CsTlO₂ (R3̄m)
functional: HSEsol
computed energy gap: 2.03 eV

Sr2CdSi (Amm2)
functional: HSE06
lowest optical phonon frequency at Γ (imaginary shown as negative): 78.30 cm⁻¹

In5AlP6 (R3)
functional: PBE0
mean atomic volume: 24.7 Å^3/atom

anti-ThCr2Si2-type Er2BiO2 (I4/mmm)
functional: PBEsol
remark: doubtful
c: 13.88 Å
measured: c = 13.15 Å (powder)

TiPtCu₄ (F4̄3m)
functional: r2SCAN
theoretical density: 10.88 g/cm3
mean nearest-neighbour distance: 2.511 Å
unit-cell parameter a: 6.721 Å
average distance from the Pt site to its 16 nearest neighbors: 2.817 Å

Al₆WO₁₂ (R3̄)
functional: MACE-MPA-0 (machine-learned potential)
mean atomic volume: 9.3 Å^3/atom

GaB3N3P (R3m)
functional: HSE06
lowest optical phonon frequency at Γ (imaginary shown as negative): 141.2 cm⁻¹

Al5P3Sb2 (Imm2)
functional: r2SCAN
m_e*: 0.34 m₀

ScInY2N4 (C2/m)
functional: HLE17
computed energy gap: 1.34 eV

SrRuNiO6 (P312)
functional: PBEsol+DMFT
maximum dynamically screened moment of a d shell in the paramagnetic state: 1.393 μ_B
largest instantaneous d-shell moment m_inst: 2.073 μ_B

LiSr₂AgO₄ (P4/mmm)
functional: r2SCAN
isotropic average of the lattice thermal conductivity tensor at 300 K: 5.637 W/m-K
lattice thermal conductivity perpendicular to the c axis at 300 K: 5.375 W/m-K
phonon thermal conductivity along the c-axis at 300 K: 6.162 W/m-K
average lattice thermal conductivity of the isotopically pure crystal at 300 K: 5.701 W/m-K

LiO4Cl (I-42m)
functional: r2SCAN
mean atomic volume: 11.5 Å^3/atom
measured: LiO4Cl (Pnma): volume 12.05 Å³/atom (diffraction)

YAu₂Ge₂ (I4/mmm)
functional: r2SCAN
lowest optical phonon frequency at Γ (imaginary shown as negative): 15.70 cm⁻¹

LaAsO₄ (I4₁/a)
functional: PET-OMAD-S (machine-learned potential)
lowest optical phonon frequency at Γ (imaginary shown as negative): 35.31 cm⁻¹

wolframite-type ZnWO₄, +2.4% axial strain in the [001] direction
functional: DD-r²SCANH
computed energy gap: 5.02 eV

CaOsPtSi₂ (I4̄m2)
functional: r2SCAN
DOS near E_F (about ±0.2 eV): 0.281 states/eV per atom